Simulation summary

compound  space group  functional  incompressibility [GPa]  experiment
LiNb₈Rh₂₃  P4/mmm  r2SCAN  260  -
Bi₄InSe₇  P3̄m1  r2SCAN+rVV10  33  -
Ba2Zn3Ge5  Ibam  r2SCAN  58  -
ZnInPS  R3m  r2SCAN  69  -
CrZn₁₆Sn₁₅Sb₁₆As₁₆  P1  r2SCAN+rVV10  57  -
WIr₄  R3̄m  r2SCAN  361  -
LiDy₂Ir₂  Immm  r2SCAN  98  -
Sc3Fe3InGa8  Pm-3m  r2SCAN  95  -
diaspore (AlO(OH))  Pnma  r2SCAN+rVV10  160  bulk modulus = 145.3 GPa (ultrasonics by Haussühl)
AgP₂  P2₁/c  r2SCAN  72  -
MnAu₃In₂₀Se₃₂  Fmm2  r2SCAN+rVV10  34  -
Ti₂S₃  C2/m  r2SCAN  85  -